At the revPBE+D3(BJ) level, the (110) surface plane of SnSeS in Imma (8.0 Å thick film) shows a VBM depth below vacuum of 5.65 eV.
At the DFT (PBE) level, the neutral La self-interstitial in LaYTa₂O₈ in P2 (simulation box of 24 atoms) (remark: doubtful: the moment doesn't fit the electron count, so bands are partly filled on this k-mesh) shows a total magnetization of the cell of 0.583 Bohr magnetons and a maximum local spin moment of 0.105 Bohr magnetons.
At the r2SCAN meta-GGA level, a neutral interstitial H atom in aluminium nitride (48-atom simulation cell, Al-rich chemical potentials) shows an energy of formation of 2.98 eV.
According to rev-vdW-DF2, MnNiCl₂I₂ in Cm has a ΔEf of -0.70 eV atom⁻¹.
At the DFT (PBEsol) level, Li substituting for Zn in ZnIn2S4 in I41/amd (1 in 4) (remark: doubtful: the moment doesn't fit the electron count, so bands are partly filled on this k-mesh) shows a theoretical width of the largest electronic gap close to EF of 1.412 eV and a theoretical electronic gap between occupied and empty levels of 0.000 eV. In the lab, undoped ZnIn2S4 (hexagonal, P63mc) shows a band gap of 2.4 eV (powder, UV-vis diffuse reflectance).
According to optB88-vdW, the (112̄0) surface plane of TiTaC in P3m1 (9.2 Å thick film) has a theoretical band-gap energy of 0.00 eV.
According to DFT (PBEsol), a neutral Ge-on-Te antisite in alpha-GeTe in R3m (under +1.6% of biaxial strain in the (0001) plane, 32-atom cell, Ge-rich) has an energy of formation of 1.36 eV.
According to r²SCAN+D3(BJ), Si on the Ga site (site 1 of 2) in gallium monoselenide in P6̄m2 (1 out of 16) (remark: doubtful: the moment doesn't fit the electron count, so bands are partly filled on this k-mesh) has a total magnetization of the cell of 0.771 Bohr magnetons and a maximum local spin moment of 0.067 Bohr magnetons.
According to HSE06@PBE, a (100) film of BaHCl (about 9 Å thick, with Pb for the outermost Ba) has a theoretical band-gap energy of 2.91 eV.
At the PBE+D3(BJ) level, an atomically thin sheet of ordered GaSe₀.₅S₀.₅ in P3̄m1 (2-layer) shows a mean nearest-neighbour (NN) spacing of 2.410 Å, an out-of-plane distance between the outermost atoms of 12.64 Å and an average spacing between neighboring layers of 7.999 Å.
According to r2SCAN meta-GGA, the (0001) surface of ilmenite-type LiNbO3 in R-3 (14.2 Å film) has a VBM depth below vacuum of 7.01 eV.
According to HSE06@PBE, the (112̄0) surface plane of wurtzite gallium monophosphide (3.9 Å thick film) has a theoretical band-gap energy of 2.75 eV. Measurements on GaP (P63mc) find a band gap of 2.19 eV (nanostructure, film, 10 K, photoluminescence excitation).